Calculated properties

Q: What does DFT-r2SCAN give for NaYOs3Si3 (P4/nmm, tetragonal)?
A: The flatness of the Wulff polyhedron is 2.3, the percentage area of the main crystallographic form in the equilibrium habit is 48 %, the area-averaged γ of the equilibrium crystal shape (ECS) is 1.30 J m-2, the formation energy of a 5 nm nanoparticle is -0.184 eV atom⁻¹ and the Wadell sphericity of the Wulff polyhedron is 0.82.

Task: estimate the r2SCAN, from the Fermi surface result for YCo (Pm-3m, cubic).
Answer: average Drude plasma frequency 3.31 eV

Q: What does DFT-r2SCAN give for Pt5Al2Ge (Pbam, orthorhombic)?
A: The bulk modulus is 201 GPa.

Task: estimate the DFT-r2SCAN result for K3PdH3 (P42/mnm).
Answer: density ρ 2.54 g/cm3, energy above the convex hull of competing phases 12 meV/atom and crystal binding energy relative to isolated atoms 2.25 eV atom⁻¹

Task: estimate the DFT-r2SCAN result for NaMnSi2O6 (C2/c).
Answer: ΔH_f -2.67 eV atom⁻¹

Q: What does r2SCAN+rVV10, without spin-orbit coupling, at 300 K give for Na2GeSe3 (P21/c)?
A: The DOS effective mass of electrons m_de is 0.42 m0 and the density of states effective mass of holes m_dh is 1.06 m0.

Q: What does DFT-PBEsol give for H at an interstitial site (H_{i}) in Ba6Mg23 (Fm-3m, cubic)?
A: The binding energy of a single interstitial H atom is 0.81 eV, the ΔV on adding one H atom is -13.7 Å^3 and the net spin moment change of the simulation cell after inserting one hydrogen atom is -0.87 μB.

Task: estimate the DFT-HSE06 result for CuNb2O6 (copper niobate) (C2/c, monoclinic).
Answer: ΔH_f -2.27 eV atom⁻¹

Q: What does RPA, on RPBE's structures give for the (001) surface of cuprostibite (dicopper antimonide) (sites: 1)?
A: The RPA adsorption energy of H is 0.56 eV, the CO adsorption energy E_ads calculated within the random-phase approximation (RPA) is -0.41 eV and the E_ads(H) − E_ads(CO) (RPA) is 0.97 eV.

Q: What does DFT-r2SCAN give for the (111) surface of Na4IrPt6Ga6 (Im-3m, cubic)?
A: The γ_surf is 0.92 J m-2.

Q: What does DFT-r2SCAN give for RbCuZrS3 (Cmcm, orthorhombic)?
A: The net magnetization is 0.00 μ_B/atom.

Task: estimate the DFT-HSE06 result for ternary skutterudite Ge3Ir2S3 (R-3, rhombohedral) (carriers: holes).
Answer: m_h* in the lightest direction (HSE06) 0.23 m0, largest eigenvalue of the HSE06 hole effective mass tensor 0.24 m0, assured valence-band density of states effective mass at the HSE06 level 0.23 m0, valence-band N_v*K* at the HSE06 level 0.9, assured hole complexity factor calculated with the HSE06 hybrid functional 0.9 and minimum vertical separation between the two highest valence bands near the VBM (HSE06) 0.98 eV

Q: What does r2SCAN+rVV10 give for the (01-1) surface of RbAgTe (P-1)?
A: The γ_surf is 0.29 J m-2.

Q: What does derived from HSE06, and from the study of doping limits (r2SCAN, against HSE06's band edges) give for LiAgZnGeO4 (Pc, monoclinic)?
A: The Fermi energy range ΔE_F between the two doping limits is 0.97 eV.

Task: estimate the r2SCAN+rVV10 result for the (11-22) surface of LaOs2B2 (P6222).
Answer: E_vac − E_F 4.05 eV

Q: What does r2SCAN+rVV10 give for the (001) surface of AgIn3As2S2 (P-4m2, tetragonal)?
A: The γ_surf is 0.37 J m-2.

Task: estimate the r2SCAN+rVV10 result for K2S3O10 (P-1, triclinic).
Answer: area-averaged γ of the equilibrium crystal shape (ECS) 0.22 J m-2, percentage area of the main crystallographic form in the equilibrium habit 20 %, flatness of the Wulff polyhedron 1.31, elongation of the crystal's equilibrium form 1.16, Wadell sphericity of the Wulff polyhedron 0.89 and formation energy of a 5 nm nanoparticle -1.645 eV atom⁻¹

Q: What does DFT-r2SCAN give for Pd2Zn5 (Ibam, orthorhombic)?
A: The volume is 14.4 Å3/atom.

Q: What does DFT-HSE06 give for Ruddlesden–Popper Sr3Ti2O7 (I4/mmm)?
A: The calculated minimum vertical gap between the valence and conduction bands is 3.73 eV and the calculated electronic band gap E_g with SOC included is 3.44 eV.
In the lab, it shows a band gap of 3.2 eV (layered perovskite).

Task: estimate the DFT-r2SCAN result for kagome CoSn.
Answer: density ρ 8.62 g/cm3, crystal binding energy relative to isolated atoms 3.94 eV atom⁻¹ and density of states at the Fermi level 0.507 per eV per atom

Q: What does DD-r2SCANH with spin-orbit coupling give for Li2Sr2Mg2SiTe3 (P-3m1, trigonal)?
A: The calculated energy band gap is 1.41 eV.

Task: estimate the DFT-r2SCAN result for YCuZn2O4 (P-3m1, trigonal).
Answer: volume 13.4 Å3/atom

Q: What does DFT-r2SCAN give for Cr2Zr2TiO12 (Pbcn, orthorhombic)?
A: The clamped-ion dielectric permittivity ε(∞) is 3.73, the frequency of the softest optical mode at the Brillouin-zone center is 37 cm⁻¹ and the highest optical phonon frequency for q → 0 including the nonanalytic term is 1051 cm⁻¹.

Task: estimate the DFT-HSE06 result for B5C6N5 (Cc, monoclinic).
Answer: calculated minimum vertical gap between the valence and conduction bands 1.10 eV

Q: What does DFT-r2SCAN give for TcFe2Pd5 (I4/mmm, tetragonal)?
A: The bulk modulus is 172 GPa.

Q: What does DFT-r2SCAN give for CsSc4Ir12Zn2Sn2 (I4/mmm, tetragonal)?
A: The density ρ is 13.00 g/cm3, the energy above the convex hull of competing phases is 98 meV/atom, the crystal binding energy relative to isolated atoms is 5.84 eV atom⁻¹ and the density of states at the Fermi level is 0.58 per eV per atom.

Q: What does DFT-r2SCAN give for W3C2 (P6_3/mmc, hexagonal)?
A: The shear modulus is 157 GPa and the modulus of elasticity in tension is 412 GPa.

Q: What does DFT-r2SCAN give for the (010) surface of SrTa2O6 (strontium metatantalate) (Pbcn, orthorhombic)?
A: The ΔE_ads(NH3) at a metal/metalloid cation site is -1.27 eV.

Q: What does DFT-PBEsol give for CsYSc4Zr2N8 (R-3m, rhombohedral)?
A: The bulk modulus is 169 GPa.

Task: estimate the DFT-HSE06 result for hexagonal barium monoaluminate (P6_3, hexagonal).
Answer: calculated energy band gap 5.80 eV
Experiment gives it an optical gap of 6.5 eV (roughly, at 10 K, by ultraviolet excitation spectroscopy, on a powder).

Q: What does DFT-r2SCAN give for the (0001) surface of ScNiB3 (P3m1, trigonal) (remark: on the first side of (0001), O next to Ni, H to B and Ni)?
A: The r2SCAN activation energy for H2O dissociation from the gas phase is 0.60 eV, the r2SCAN H2O* dissociation barrier is 1.06 eV, the energy of the H2O dissociation transition state with the r2SCAN functional is 0.6 eV and the r2SCAN dissociative adsorption energy of H2O (adjacent fragments) is -0.11 eV.

Task: estimate the DFT-r2SCAN result for Ba2La2Cu13 (R-3m, rhombohedral).
Answer: ΔH_f -0.06 eV atom⁻¹